DFT results

| Crystal | Space group | Case | Functional | Remark | Result | experimental value |
|---|---|---|---|---|---|---|
| antifluorite Mg₂Ge | - | -1% biaxial strain parallel to (111) | MN12-SX | - | computed minimum vertical band gap 1.139 eV | unstrained Mg2Ge (antifluorite, Fm-3m): smallest direct gap = 1.64 eV (E0 transition at k = 0, tentative assignment, electroreflectance) |
| SnClI | Pnma | +1% uniaxial strain along [010] | HSE06@PBE | - | computed minimum vertical band gap 3.108 eV | - |
| ordered PbGe₂Se₀.₅Te₂.₅ | #12 | - | HSE06 | - | computed minimum vertical band gap 0.584 eV | - |
| BaPbSn2O6 | Pmm2 | -1.5% biaxial strain in the (010) plane | PBEsol | - | computed minimum vertical band gap 1.937 eV | - |
| CuAgAl₂Te₄ | #1 | +2% biaxial strain parallel to (001) | r2SCAN | - | computed minimum vertical band gap 0.359 eV | - |
| Be₂AsN₃ | #36 | lattice fixed to that of Be₂PN₃ | PBEsol | - | computed minimum vertical band gap 4.006 eV | - |
| CuAgSbO₃ | #7 | - | PBEsol+U+D3(BJ) | - | computed minimum vertical band gap 1.417 eV | - |
| Mn₆Te₅S | #146 | [112̄0] axis strained uniaxially by +0.8% | HISS | - | computed minimum vertical band gap 2.025 eV; maximum local spin moment 4.625 μB | - |
| GaSCl | #38 | -0.75% biaxial strain parallel to (001) | HSE06+D3 | - | computed minimum vertical band gap 4.242 eV; direction-averaged hole mass mh (harmonic mean) 1.827 m₀; total energy per atom referenced to zero strain 1.331 meV atom⁻¹; mean in-plane stress σ∥ (positive = tensile) -0.510 GPa | - |
| K₂AgBr₇ | #139 | - | DD-RSH-CAM | - | computed minimum vertical band gap 1.390 eV | - |
| C₄H₆N₂Te₂Ge | #59 | under 1 GPa | evGW@r²SCAN | - | computed minimum vertical band gap 5.398 eV | - |
| ScOF | #166 | - | HSE06 | - | computed minimum vertical band gap 6.317 eV; shear modulus (VRH average) 65.47 GPa; VRH Young's modulus 172.3 GPa; single-crystal elastic constant C11 271.7 GPa; single-crystal elastic constant C12 115.6 GPa; single-crystal elastic constant C13 124.5 GPa | - |
| LiN₃ | #166 | - | HSEsol | - | computed minimum vertical band gap 5.397 eV; direction-averaged hole mass mh (harmonic mean) 1.867 m₀ | - |
| Ag₂InF₅ | #63 | -0.5% biaxial strain parallel to (010) | HSE06 | - | computed minimum vertical band gap 3.058 eV | - |
| TiWO₅ | #15 | - | HISS | - | computed minimum vertical band gap 4.202 eV | - |
| C₇H₆ClNO₄S | #2 | - | optB86b-vdW | - | computed minimum vertical band gap 2.537 eV | - |
| MoTe2 | P-6m2 | - | HSEsol | - | computed minimum vertical band gap 1.425 eV | MoTe2 (P63/mmc): smallest direct gap = 1.06 eV (spectroscopic ellipsometry) |
| SiGeO4 | I-4 | - | HSE06 | - | computed minimum vertical band gap 6.850 eV; 50th-percentile optical transition energy 14.26 eV | - |
| Zn4SSe3 | Pmm2 | - | r²SCANh | - | computed minimum vertical band gap 2.611 eV | - |
| BiTe₂I₄ | #2 | - | HSE06+D3 | - | computed minimum vertical band gap 1.185 eV | - |
| CBr₄ phase II | - | under 8 GPa | vdW-DF2 | - | computed minimum vertical band gap 2.261 eV | - |
| W₂CrSe₄Te₂ | #156 | under 8 GPa | evGW0@r²SCAN | - | computed minimum vertical band gap 0.847 eV | - |
| Sn₃PbO₈ | #6 | +1% biaxial strain parallel to (001) | HSE06 | - | computed minimum vertical band gap 1.947 eV; 50th-percentile optical transition energy 8.976 eV | - |
| COS | #160 | - | DD-r²SCANH | - | computed minimum vertical band gap 8.830 eV | - |
| C6N4 | P21/c | +1.6% biaxial strain in the (010) plane, other dimensions held | HSE06+D3(BJ) | - | computed minimum vertical band gap 3.092 eV | - |
| GeBr₂ | #164 | - | DD-RSH-CAM | - | computed minimum vertical band gap 3.282 eV | - |
| YAgO₂ | #194 | - | PBEsol | - | computed minimum vertical band gap 2.855 eV | - |
| Sc₃In₃WO₁₂ | #146 | - | MN12-SX | doubtful: the run may have ended in a false, metastable or unconverged electronic or spin state | computed minimum vertical band gap 4.435 eV | - |
| KSbSeTe | #160 | - | r2SCAN | - | computed minimum vertical band gap 1.543 eV | - |
| ordered Zn₀.₅Cd₀.₅Te | #115 | [110] axis strained uniaxially by -1.5% | LDA | - | computed minimum vertical band gap 0.569 eV | - |
| Pb₅SnSe₆ | #164 | +1% biaxial strain parallel to (112̄0) | HSE06 | - | computed minimum vertical band gap 0.600 eV; total energy per atom referenced to zero strain 1.671 meV atom⁻¹; mean in-plane stress σ∥ (positive = tensile) 0.938 GPa | - |
| C₃H₁₂AlN | #160 | - | CAM-B3LYP | - | computed minimum vertical band gap 9.984 eV | - |